Simulation summary

Q: What does r²SCAN give for HgGa4As4S [R3m, #160] (+1.2% biaxial strain in the (10-10) plane)?
A: The reciprocal of the direction-averaged inverse hole effective mass is 0.090 m_0, the E(ε) − E(0) is 2.885 meV/atom and the average of the two in-plane principal stresses (tension taken as positive) is 1.702 GPa.

Task: estimate the PBEsol+DMFT result for Ni3In [Pm-3m, #221] (+5.4% shear strain between [110] and [001]).
Answer: calculated band gap 0.00 eV
In the lab, unstrained Ni3In (P63/mmc) shows a band gap of 0 eV (a metal, no gap).

Q: What does r2SCAN+rVV10 give for CuFeBr2I2 [P1, #1] (+1% biaxial strain in the (001) plane) (remark: doubtful)?
A: The reciprocal of the direction-averaged inverse hole effective mass is 1.897 m_0.

Task: estimate the HSEsol result for W3MoS6Se2 [P3m1, #156].
Answer: calculated band gap 0.84 eV

Task: estimate the PET-MAD-S 1.6 (machine-learned potential) result for SrPbCu2As2 [P-3m1, #164].
Answer: mean atomic volume 21.8 Å^3/atom

Task: estimate the r²SCAN result for Ti2Rh4NiPd [Cmmm] (remark: doubtful: it includes the strain energy of another functional's geometry).
Answer: ΔEf -0.62 eV/atom

Q: What does r²SCAN give for SrAgTeF [P4/nmm]?
A: The ΔEf is -2.16 eV/atom.

Q: What does r²SCAN give for YTaBi2O8 [Imm2]?
A: The ΔEf is -2.24 eV/atom.